Zr2SeTe3 (space group P-3m1), nanosheet, layer count 3
functional: LDA
calculated energy gap: 0.0 eV

Ti2Co2Ni2GaAl (space group P-4m2), neutral Ti vacancy (site 2 of 2), 32-atom cell, from the pure elements
functional: PBEsol
formation enthalpy: 3.1 eV

W2MoCrN4 (space group P-6m2), (11-20) surface, 4.2 Å film
functional: PBEsol
specific surface energy: 2.6 J/m2

K2NaBi intermetallic (space group P6_3/mmc), Vac_{K}^{0}, supercell of 32 atoms
functional: mBEEF
maximum site-projected spin moment: 0.083 μB

BaAl2S2Se2 (space group Cccm)
functional: r2SCAN
harmonic average of the effective mass of holes over crystal directions: 0.762 mₑ
Hill-averaged shear modulus GH: 19.59 GPa
Hill-averaged Young's modulus: 49.20 GPa
isotropic Poisson ratio (VRH): 0.256
longitudinal acoustic velocity (polycrystalline average): 4.098 km s⁻¹
shear sound speed (polycrystalline): 2.346 km s⁻¹

sodium iron bromide (Na2FeBr4) (space group Cmmm), Cl_{Br} (5-fold site), 6.25% Cl doping
functional: r2SCAN
net μ_spin per cell: 16 μB
maximum site-projected spin moment: 3.631 μB

CdI2-type cobalt dibromide, nanosheet, 1 ML
functional: mTASK
total magnetic moment per atom: 1.0 μB/atom

Y2Ni4CuAs3 (space group P-4m2), neutral Y interstitial, 30-atom cell, from the pure elements
functional: r2SCAN
formation enthalpy: 3.5 eV

La6GeTe3S2 (space group C2/m), P substituting for Te (site 2 of 2), 1 in 9
functional: r2SCAN+SOC
density of electronic states g(E) within roughly 0.4 eV on either side of the Fermi level: 0.448 states/eV per atom

Cd3HgZn2Te6 (space group Pm), P substituting for Te (next to 1 Cd and 3 Zn), 1 in 12
functional: HSE06
calculated largest gap near EF: 1.263 eV
calculated HOMO-LUMO energy gap ΔEHL: 0.000 eV

calcium rhodium arsenide (CaRh6As4) (space group P-6m2), Vac_{Rh}^{0} (4-fold site), supercell of 33 atoms
functional: r2SCAN
density of electronic states g(E) within roughly 0.4 eV on either side of the Fermi level: 0.453 states/eV per atom

(1 1 0)-oriented CuBO2 surface (space group I-42d), 12.2 Å thick film
functional: r2SCAN
conduction band minimum below the vacuum level: 3.4 eV

Cs4IrO4 (space group C2/m)
functional: LDA
remark: doubtful: it includes the strain energy of another functional's geometry
ΔHf: -1.6 eV/atom

zirconium(IV) selenide (ZrSe2) (space group R-3m), nanosheet, layer count 3
functional: N12-SX
valence band maximum below the vacuum level: 6.0 eV
experimental value: ZrSe2 (P-3m1): ionisation energy = 6.12 eV (single crystal, (001) face, photoemission)

MnNiSn intermetallic (space group F-43m), (1 1 0) slab, 8.2 Å thick film
functional: LDA
remark: doubtful
spin polarization around the Fermi energy: 0.90 %

Ru3Ni (space group P-6m2), (11-20) surface, 4.0 Å film
functional: r2SCAN
specific surface energy: 3.1 J/m2